GGA-PBEsol gives N1 Sc2 Se1 (space group P4/mmm, No. 123) (remark: doubtful) an electronic DOS in a window of about ±0.4 eV centered on the Fermi energy of 0.299 states/eV per atom.
vdW-DF-C09 predicts that rock-salt cadmium(II) selenide has a cell volume per atom of 22.6 A^3/atom. Measurements on CdSe (P63mc) find a volume of 28.05 Å³/atom (diffraction).
AM05 predicts that B2 MgY has a cell volume per atom of 26.7 A^3/atom. In the lab, it shows a volume of 27.20 Å³/atom (diffraction).
PET-MAD-S 1.6+D3(BJ) (machine-learned potential) gives ordered BeSe0.125S0.875 (space group F-43m, No. 216) a cell volume per atom of 14.5 A^3/atom.
HSE06@PBE gives rock-salt PbSe (space group Fm-3m) (+1.5% uniaxial strain along [001]) a computed lowest direct bandgap of 0.573 eV. Experiment gives unstrained PbSe (rocksalt, Fm-3m) a smallest direct gap of 0.29 eV (300 K, direct).
GGA-PBEsol predicts that K (space group Im-3m) (at 2 GPa) has an electronic DOS in a window of about ±0.2 eV centered on the Fermi energy of 0.680 states/eV per atom, an avg. Fermi velocity v_F of 8.150 10⁵ m/s, a Drude ħω_p (rms average over x, y and z) of 4.657 eV and an orientation-averaged ρλ product of 17.98 10⁻¹⁶ Ω m². In the lab, K (Im-3m) at ambient pressure shows a plasma energy of 3.94 eV (from optical plasma edge, core polarisation neglected).
MACE-MPA-0 (machine-learned potential) predicts that Zr2HfN3 (space group P-3m1) has a Hill shear modulus of 129.3 GPa, an E_VRH of 332.5 GPa, a second-order elastic constant C11 of 422.8 GPa, a second-order elastic constant C12 of 163.7 GPa, a second-order elastic constant C13 of 189.6 GPa and a second-order elastic constant C33 of 396.4 GPa.
GGA-PBEsol gives O3-sodium cobalt oxide (remark: doubtful) a c-axis component of the lattice thermal conductivity tensor at room temperature of 13.00 W/mK. Experiment gives it a thermal conductivity of 37 W/(m K) (in the basal plane, 300 K).
LDA gives Al3 Pt1 (space group P-6m2, No. 187) (remark: doubtful) an electronic DOS in a window of about ±0.2 eV centered on the Fermi energy of 0.344 states/eV per atom.
MS2 gives rock-salt zirconium(III) nitride a cell volume per atom of 11.9 A^3/atom. Experiment gives it a volume of 11.99 Å³/atom (diffraction).
MS2 predicts that ordered Cd0.5Zn0.5S (space group P-4m2, No. 115) has a cell volume per atom of 22.2 A^3/atom.
GW (G0W0@PBE) predicts that lanthanum aluminium oxide (space group P-6m2, No. 187) has a computed energy band gap of 3.24 eV. Measurements on LaAlO3 (amorphous) find a band gap of 5.6 eV.
GGA-PBEsol predicts that shandite-type Ni3Sn2S2 (space group R-3m) (+2.4% uniaxial strain along [0001]) has a ρ_ab (phonon-limited, 300 K) of 40.84 uOhm cm, a c-axis electron-phonon resistivity at room temperature of 84.14 uOhm cm, an electron-phonon coupling constant λ of 0.477 and a 300 K electron mean free path of 4.965 nm. In the lab, unstrained Ni3Sn2S2 (R-3m) shows a resistivity of 40 μΩ cm (polycrystal, 98% dense, 300 K, Linseis LSR3-800).
GGA-PBEsol gives cubic boron monoarsenide (+1.2% uniaxial deformation along [111]) a ΔE vs. the undeformed cell of 1.957 meV/atom and a σ_uniaxial (tensile > 0) of 3.859 GPa.
GGA-PBEsol predicts that Li2O (space group Fm-3m) (-1% biaxial strain in the (001) plane) (remark: without LO-TO splitting) has a highest phonon wavenumber at q = 0 (without LO–TO splitting) of 553 cm⁻¹. When unstrained Li2O (antifluorite, Fm-3m) is measured, the highest zone-centre phonon is 520 cm⁻¹ (powder, Raman spectroscopy).
r²SCAN+D3(BJ) predicts that brucite MgH2O2 (space group P-3m1) (at 3 GPa) has a cell volume per atom of 7.4 A^3/atom. As measured, MgH2O2 (P-3m1) at ambient pressure has a volume of 8.20 Å³/atom (diffraction).